Simulation summary

| Formula | Space group | Case | Theory | Remark | Result | measured |
|---|---|---|---|---|---|---|
| tetragonal NaLaO2(001) surface | I41/amd | 11.4 Å slab | PBEsol | - | calculated energy gap 2.11 eV | - |
| monoclinic CoAl | C2/m | - | r2SCAN | - | density of states within about 0.2 eV of the Fermi energy 0.588 states/eV per atom; Fermi-surface average of vF 2.981 10⁵ m/s; near-EF spin polarization -28.07 %; maximum site-projected spin moment 0.906 μB | - |
| monoclinic BiSbSe2Te | C2/m | - | vdW-DF-cx | doubtful: the gap is so narrow that the bands may be inverted | hole effective mass mh* harmonically averaged over directions 0.105 m0 | - |
| trigonal Si2CGe | P3m1 | B-on-C substitution (B_C) (site 1 of 2), 1 of 8 replaced | PBEsol | - | substitutional energy -0.89 eV | - |
| monoclinic Sn4S6TeSe | Pm | - | PBE+D3(BJ) | - | heat of formation -0.44 eV/atom | - |
| monoclinic TiSn2Se6 | C2/m | 2D slab, 2-layer slab | r2SCAN | - | vacuum work function 5.83 eV | - |
| Pd2AgSn2 | P3m1 | (11-20) surface, 8.9 Å film | PBEsol | - | avg. NN distance rNN 2.679 Å; separation of the film's two opposite outermost atomic planes 6.915 Å; minimum nearest-neighbour distance 2.596 Å | - |
| monoclinic Rb4AgFeF8 | C2/m | neutral Ag antisite on the Rb site (Ag_Rb) (site 1 of 2), 28 atoms/cell | PBEsol | not the ground state | average outward breathing displacement of the defect's nearest neighbours 0.020 Å; largest displacement of a host atom 0.561 Å | - |
| monoclinic BiSbTe3 | C2/m | 2D slab, 2-layer slab | PBE+D3(BJ) | - | EA 4.35 eV | - |
| monoclinic OsSbSe(001) surface | P21/c | 11.8 Å slab | HSEsol | - | vacuum work function 4.98 eV | - |
| tetragonal TiVO4 | P-421m | - | PBEsol | - | a 4.558 Å; c-axis lattice parameter 5.764 Å; density ρ 4.515 g cm⁻³; avg. NN distance rNN 1.894 Å; minimum nearest-neighbour distance 1.869 Å | - |
| trigonal Al5GaN6 | P3m1 | - | HSE03 | - | calculated widest gap in the density of states around EF 4.575 eV; calculated ε(lowest unoccupied) − ε(highest occupied) 4.575 eV | - |
| trigonal CaAgGaSb2 | P3m1 | - | PBEsol | - | density of states within about 0.4 eV of the Fermi energy 0.298 states/eV per atom | - |
| L12 NiAu3(111) surface | - | 9.1 Å slab | PBEsol | doubtful | density of states within about 0.2 eV of the Fermi energy 0.757 states/eV per atom | - |
| ZrN | - | (10-10) film, about 8 Å thick | PBEsol | - | a 3.163 Å; unit cell dimension b 5.438 Å; avg. NN distance rNN 2.223 Å; vertical height h between the lowest and highest atoms 6.864 Å | - |
| sinoite (Si2N2O) | - | - | SevenNet-0 (machine-learned potential) | - | heat of formation -1.69 eV/atom | formation enthalpy = -887.5 kJ/mol (sinoite, 298.15 K) |
| monoclinic Pb5S3Se2 | C2/m | neutral Pb monovacancy (V_Pb) (site 2 of 3), 30 atoms/cell | r2SCAN | - | average outward breathing displacement of the defect's nearest neighbours 0.106 Å; largest displacement of a host atom 0.174 Å | - |
| InLiO | - | (110) film, about 9 Å thick (on the ordered crystal's own axes) | PBE | - | vacuum work function 4.11 eV | - |
| GaAl2N3 | R3 | neutral N vacancy (site 1 of 4), 48-atom cell, from the pure elements | PBE | - | defect formation enthalpy ΔHf 6.11 eV | - |
| rhombohedral Ti2Pt2GeSi | R3m | - | PW91 | doubtful: it includes the strain energy of another functional's geometry | heat of formation -0.91 eV/atom | - |
| WTaC2 | P-6 | - | PBEsol | - | density ρ 14.17 g cm⁻³; avg. NN distance rNN 2.108 Å; a 5.216 Å; c-axis lattice parameter 5.802 Å; average nearest-neighbor distance around W (CN = 6) 2.146 Å | - |
| orthorhombic Ta2NbC3(001) surface | Immm | 9.5 Å slab | MS2 | - | vacuum work function 4.09 eV | - |
| Ti2CN | Pmm2 | neutral C-on-N antisite, 32-atom cell, from the pure elements | PBE | - | defect formation enthalpy ΔHf 2.32 eV | - |
| KCl | - | film, in (001) orientation,, ~12 Å thick, outermost K replaced by Tl | LDA | - | calculated energy gap 2.91 eV | - |
| monoclinic In4AlP3SbAs | Pm | - | PET-MAD-S 1.6 (machine-learned potential) | - | bulk modulus K 60 GPa | - |
| hexagonal Laves phase HfAl2 | - | neutral Hf antisite on the Al site (Hf_Al) (site 1 of 2), in the aluminum-rich limit, using a cell of 36 atoms | PBE | - | defect formation enthalpy ΔHf 3.05 eV | - |
| otavite (CdCO3) | R-3c | - | PBE+D3(BJ) | - | average volume per atom 11.7 A^3/atom | volume = 11.39 Å³/atom (diffraction) |
| chalcopyrite-type ZnSiP2(110) surface | - | 9.6 Å slab | PBE | - | avg. NN distance rNN 2.264 Å; separation of the film's two opposite outermost atomic planes 8.486 Å; minimum nearest-neighbour distance 2.153 Å | - |
| hexagonal V2NbN3 | P-6m2 | - | LDA | - | density of states within about 0.4 eV of the Fermi energy 0.213 states/eV per atom | - |
| rutile WO2(100) surface | - | 10.0 Å slab | PBE | - | surface energy per unit area 1.49 J m-2 | - |
| HfSeTe | P3m1 | sheet, 3 layers | vdW-DF-cx | doubtful | vacuum work function 4.99 eV | - |
| tetragonal Sr2ZrRuO6 | I4/m | neutral Sr monovacancy (V_Sr), 30 atoms/cell | HSE06 | - | total magnetic moment per cell 8 μB; maximum site-projected spin moment 1.945 μB | - |